Task: estimate the PBEsol result for rhombohedral MgGeS₂ [#166] (remark: doubtful).
Answer: ⟨ε_∞⟩ 10.64 and n_avg (long-wavelength limit, mean over directions) 3.262

Q: What does r2SCAN give for orthorhombic Rb₂SnBrI₃ [#71] (remark: doubtful: two programs disagree under PBEsol)?
A: The ⟨ε_∞⟩ is 4.964 and the n_avg (long-wavelength limit, mean over directions) is 2.228.

Q: What does LDA give for SrHe2TiF6 [Fm-3m]?
A: The ⟨ε_∞⟩ is 2.161, the n_avg (long-wavelength limit, mean over directions) is 1.470 and the signed birefringence (n_ε − n_ω) is 0.000.

Q: What does LDA give for trigonal BaSrCa₂O₂Te₂ [#156]?
A: The ⟨ε_∞⟩ is 4.753, the n_avg (long-wavelength limit, mean over directions) is 2.180 and the signed birefringence (n_ε − n_ω) is -0.035.

Q: What does PBEsol give for tetragonal Cd₂GeSe₄ [#121] (remark: doubtful)?
A: The ⟨ε_∞⟩ is 7.324 and the n_avg (long-wavelength limit, mean over directions) is 2.706.

Q: What does r2SCAN give for cubic perovskite CsYbCl₃ (+2.4% axial strain in the [110] direction) (remark: doubtful)?
A: The ⟨ε_∞⟩ is 3.084 and the n_avg (long-wavelength limit, mean over directions) is 1.756.

Q: What does PBEsol give for tetragonal Sr₂HfS₄ [#139] (using the Ba₂HfS₄ cell parameters) (remark: doubtful)?
A: The ⟨ε_∞⟩ is 7.114 and the n_avg (long-wavelength limit, mean over directions) is 2.667.

Task: estimate the r2SCAN result for monoclinic Al₂Si₂O₇ [#12].
Answer: ⟨ε_∞⟩ 2.892 and n_avg (long-wavelength limit, mean over directions) 1.700
Experimentally, Al2Si2O7 (high-pressure phase) has a refractive index of 1.757 (at 589 nm, mean index, synthesised above about 100 kbar, possible OH content).

Task: estimate the PBEsol result for orthorhombic Ga₃AlP₂As₂ [#25] (under 1 GPa) (remark: doubtful).
Answer: ⟨ε_∞⟩ 11.01 and n_avg (long-wavelength limit, mean over directions) 3.318

Q: What does r2SCAN give for triclinic HgGaAlTeSe₃ [#1]?
A: The ⟨ε_∞⟩ is 7.365 and the n_avg (long-wavelength limit, mean over directions) is 2.714.

Q: What does PBEsol give for LaLuCu2O2Se2 [P4mm] (-2.4% uniaxial strain along [100]) (remark: doubtful)?
A: The ⟨ε_∞⟩ is 8.584 and the n_avg (long-wavelength limit, mean over directions) is 2.930.

Task: estimate the r2SCAN result for monoclinic NaLi₂Lu₃S₆ [#12].
Answer: ⟨ε_∞⟩ 5.173 and n_avg (long-wavelength limit, mean over directions) 2.274

Q: What does HLE16 give for monoclinic lead sulphide [#11] (under 1.5 GPa)?
A: The ⟨ε_∞⟩ is 7.037 and the n_avg (long-wavelength limit, mean over directions) is 2.653.
Experiment gives PbS (Fm-3m) at ambient pressure an electronic permittivity of 17 (infrared refractive index) and a refractive index of 3.91 (average index).

Q: What does N12 give for cubic BeSe₂ [#205] (remark: doubtful)?
A: The ⟨ε_∞⟩ is 13.45 and the n_avg (long-wavelength limit, mean over directions) is 3.668.

Task: estimate the HLE16 result for double perovskite barium zinc tungstate.
Answer: ⟨ε_∞⟩ 4.257, n_avg (long-wavelength limit, mean over directions) 2.063 and signed birefringence (n_ε − n_ω) 0.000

Q: What does N12 give for tetragonal sodium tetraiodoaluminate [#82]?
A: The ⟨ε_∞⟩ is 2.505, the n_avg (long-wavelength limit, mean over directions) is 1.583 and the signed birefringence (n_ε − n_ω) is 0.009.

Task: estimate the PBEsol result for cubic MgZnGa₄O₈ [#216].
Answer: ⟨ε_∞⟩ 3.936, lattice thermal conductivity (κ_xx + κ_yy + κ_zz)/3 at 300 K 20.72 W/mK, lattice thermal conductivity (κ_xx + κ_yy + κ_zz)/3 at 300 K with one isotope per element 20.99 W/mK, n_avg (long-wavelength limit, mean over directions) 1.984 and signed birefringence (n_ε − n_ω) 0.000
When Zn0.5Mg0.5Ga2O4 (alloy, spinel, Fd-3m) is measured, the thermal conductivity is 10.34 W/(m K) (single crystal, 298 K) and the refractive index is 1.935 (single crystal, at 800 nm, ellipsometry).

Q: What does r2SCAN give for cubic zinc hexafluorotitanate [#225] ((001) plane strained biaxially by +1.5%)?
A: The ⟨ε_∞⟩ is 2.352, the n_avg (long-wavelength limit, mean over directions) is 1.534 and the signed birefringence (n_ε − n_ω) is -0.003.

Task: estimate the PBEsol result for tetragonal Rb₂BaSrSb₂ [#115] (remark: doubtful).
Answer: ⟨ε_∞⟩ 6.240 and n_avg (long-wavelength limit, mean over directions) 2.498

Task: estimate the PBEsol result for monoclinic SiGe₅N₈ [#9].
Answer: ⟨ε_∞⟩ 5.029 and n_avg (long-wavelength limit, mean over directions) 2.243

Q: What does PBEsol give for cubic LiScNiPb [#216] (remark: doubtful)?
A: The ⟨ε_∞⟩ is 24.07 and the n_avg (long-wavelength limit, mean over directions) is 4.906.

Q: What does PBEsol give for tetragonal MgAs₂ [#98] (remark: doubtful)?
A: The ⟨ε_∞⟩ is 11.96 and the n_avg (long-wavelength limit, mean over directions) is 3.459.

Q: What does PBEsol give for rhombohedral cesium iodate [#160]?
A: The ⟨ε_∞⟩ is 3.699, the n_avg (long-wavelength limit, mean over directions) is 1.923 and the signed birefringence (n_ε − n_ω) is -0.133.

Task: estimate the SOGGA result for tetragonal Ra₄SrO₅ [#87] (using the Ba₄SrO₅ cell parameters).
Answer: ⟨ε_∞⟩ 4.534, n_avg (long-wavelength limit, mean over directions) 2.129 and signed birefringence (n_ε − n_ω) 0.026